Calculated properties

## beta-platinum diiodide (P2_1/c)
LDA results
remark: doubtful: it includes the strain energy of another functional's geometry
formation energy: -0.5 eV/atom
experiment: PtI2 (phase not stated): formation enthalpy = -17.15 kJ/mol (298 K)

## orthorhombic titanium tantalum silicide TiTaSi4 (F222)
GGA-PBEsol results
formation energy: -0.6 eV/atom

## tetragonal SiGe2N4 (I-42d)
GGA-PBEsol results
formation energy: -0.5 eV/atom

## AlGa3O6 (Cm)
r²SCAN results
remark: doubtful: it includes the strain energy of another functional's geometry
formation energy: -2.3 eV/atom

## tetragonal Ti2Nb2C3N (I4/mmm)
MS2 results
remark: doubtful: it includes the strain energy of another functional's geometry
formation energy: -1.0 eV/atom

## BaSrSi12 (Amm2)
LDA results
formation energy: -0.2 eV/atom

## rhombohedral PbSnSSe (R3m)
PET-OMat-S (machine-learned potential) results
formation energy: -0.5 eV/atom

## rhombohedral sodium tantalum niobium oxide Na2TaNbO6 (R3)
GGA-PBEsol results
formation energy: -2.7 eV/atom

## monoclinic Nb3Mo4 intermetallic (C2/m)
GGA-PBE results
formation energy: -0.1 eV/atom

## orthorhombic hafnium niobium nitride Hf2NbN3 (Immm)
GGA-PBEsol results
formation energy: -1.7 eV/atom

## monoclinic magnesium zinc chloride MgZnCl4 (C2/m), atomically thin sheet, 1 layer thick
PBE+D3(BJ) results
formation energy: -1.5 eV/atom

## WGeSi (Cmcm)
RPBE results
remark: doubtful: it includes the strain energy of another functional's geometry
formation energy: -0.1 eV/atom

## chalcopyrite CuInS2 (I-42d)
GGA-PBE results
remark: doubtful: it includes the strain energy of another functional's geometry
formation energy: -0.5 eV/atom
experiment: formation enthalpy = -221.7 kJ/mol

## NbSSe (P63mc)
LDA results
remark: doubtful: it includes the strain energy of another functional's geometry
formation energy: -1.1 eV/atom

## rhombohedral Zr3Si3N8 (R-3m)
r²SCAN results
remark: doubtful: it includes the strain energy of another functional's geometry
formation energy: -1.1 eV/atom

## orthorhombic indium gallium antimonide In2GaSb3 (Imm2)
PET-MAD-S 1.6 (machine-learned potential) results
formation energy: -0.2 eV/atom